DFT-r2SCAN predicts that Pb3Si5 (#25) (ε_[100] = -1%, uniaxial) has a density of states within about 0.2 eV of the Fermi level of 0.223 states/eV per atom, an energy relative to the unstrained cell of 0.671 meV/atom and a uniaxial stress, positive in tension of -0.628 GPa.
DFT-PBE gives Y3Sc2AlN6 (P3m1) (+2.4% uniaxial strain along [11-20]) a volume of 12.8 Å³ per atom.
MACE-MPA-0 (machine-learned potential) gives La2CoNiS6 (R-3) a shear modulus (Hill average) of 21.19 GPa, a Young's modulus (Hill average) of 59.26 GPa, an elastic constant C11 of 131.7 GPa, an elastic constant C12 of 98.38 GPa, an elastic constant C13 of 72.35 GPa and an elastic constant C33 of 128.9 GPa.
DFT-PBEsol predicts that BiO6Pb2V (#123) (at a pressure of 6 GPa) (remark: not the ground state) has a volume of 13.4 Å³ per atom. In experiments on BiO6Pb2V (Pc) at ambient pressure, the volume is 16.36 Å³/atom (diffraction).
RPBE gives IrNi3Ge2Si2 (Pm) (+1% biaxial strain in the (001) plane) a density of states within about 0.2 eV of the Fermi level of 0.292 states/eV per atom.
DFT-PBEsol predicts that AlCuSSe (#25) has a bulk modulus of 82 GPa.
DFT-r2SCAN predicts that TiCrAlC (P3m1) (+3% uniaxial strain along [0001]) has a density of states within about 0.4 eV of the Fermi level of 0.611 states/eV per atom.
DFT-PBEsol predicts that B2 ScRh (Pm-3m) has a longitudinal speed of sound in a polycrystal of 5.509 km/s, a transverse speed of sound in a polycrystal of 2.745 km/s and an elastic Debye temperature of 362.5 K. Experiment gives it a Debye temperature of 409 K (CsCl type, calorimetric, extrapolated to 0 K).
DFT-r2SCAN gives Ag2F5Mn (#15) a net magnetic moment of 0.00 μB per atom.
PET-OMAD-S (machine-learned potential) predicts that LiNaS2 (#194) (ε_[1-100] = +1.6%, uniaxial) has an energy relative to the unstrained cell of 0.631 meV/atom and a uniaxial stress, positive in tension of 0.663 GPa.
DFT-PBE predicts that sodium carbide (#142) has a calculated smallest direct gap of 3.530 eV.
PBE+D3(BJ) predicts that W3MoSe8 (Imm2) (+0.5% biaxial strain in the (001) plane) has a longest distance from W to its first shell of neighbours of 2.539 Å and a strain normal to the (001) plane of -0.127 %.